Calculated properties

Formula, Symmetry, Case, Theory, Remark, Calculated energy band gap [eV], observed
NaPH₂, "Imm2, no. 44", -, DFT-LDA, -, 1.77, -
Pb4SeS2Te, C2/m, -, r2SCAN+rVV10+SOC, doubtful: the gap is so narrow that the bands may be crossed or inverted, 0.11, -
3R-WS2, R3m, +2.4% uniaxial strain along [1-100], DD-RSH-CAM, -, 1.47, "unstrained WS2 (3R, R3m): optical gap = 2.07 eV"
YCo₂SiAs, "I4mm, no. 107", lattice fixed to that of YCo₂SiP, HSE06 hybrid DFT, -, 0.00, -
LuScSi₂O₇, "C2, no. 5", -, MGGAC, -, 5.64, -
YGe3, Cmcm, -1% uniaxial strain along [010], HSE06 hybrid DFT, -, 0.00, -
Hg₇S₅Te₂, "R3m, no. 160", lattice fixed to that of Cd₇S₅Te₂, HSE06 hybrid DFT, -, 0.00, -
Zr2PdPt3Al2, P3m1, on the lattice of Zr2PdNi3Al2, HISS, -, 0.00, -
SrLa₂PbO₆, "R-3, no. 148", -, HSE06 hybrid DFT, -, 3.91, -
Hf2Mn3Ga, R-3m, -0.5% biaxial strain in the (0001) plane, HSE06 hybrid DFT, -, 0.00, -
ZnAg2SiTe4, I-42m, -, HSE06 hybrid DFT, -, 0.93, -
Cs₂AgCl₇, "I4/mmm, no. 139", -, RS-DDH, -, 2.19, -
TiVGe, "P-62m, no. 189", -, DFT-LDA, -, 0.00, -
PdTe, "Cmcm, no. 63", -, SOGGA, -, 0.00, "PdTe (NiAs type, P63/mmc): band gap = 0 eV (a metal, no gap)"
Ruddlesden-Popper Sr2TiO4, I4/mmm, +3.6% shear strain between [110] and [001], vdW-DF-cx, -, 1.98, "unstrained Sr2TiO4 (I4/mmm): band gap = 3.5 eV (powder, UV-Vis against BaSO4)"
WAlO₄, "C2/m, no. 12", biaxially strained by +1% in the (010) plane, DD-r2SCANH, -, 2.82, -
ScPdAu₄, "C2/m, no. 12", -, HSE06 hybrid DFT, -, 0.00, -
In₃GaAs₃Sb, "Pm, no. 6", "+1.5% strain along [001], no Poisson relaxation", DFT-LDA, -, 0.00, -
Li₂SnSSe₂, "Imm2, no. 44", -, DFT (PBEsol), -, 0.74, -
Ti₂CuAl₈, "P4/mmm, no. 123", -, SCAN, -, 0.00, -
Sb₂S₂Te, "R-3m, no. 166", biaxially strained by -0.75% in the (0001) plane, TASK, -, 1.33, -
MgHfIrTl, "F-43m, no. 216", -, PBEsol+D3(BJ)-ATM, -, 0.75, -
SrIrGa3, I4mm, -, DFT (PBEsol), -, 0.00, -
CSi2, I41/amd, -, HSE12s, -, 0.00, -